Computed values

formula; space group; system; method; thermodynamic driving force for aqueous decomposition at pH 7 and a potential of 0 V [eV/atom]; atomic fraction lost to dissolution or gas evolution at pH 7 and 0 V (excluding O and H) [%]; volume of oxygen-bearing solid decomposition products relative to the original volume at 0 V and pH 7
ordered NiGa₀.₅Al₀.₅; #225; pH: 7; a Pourbaix diagram (r2SCAN, with tabulated energies of ions and oxides); 0.99; 0.00; 1.7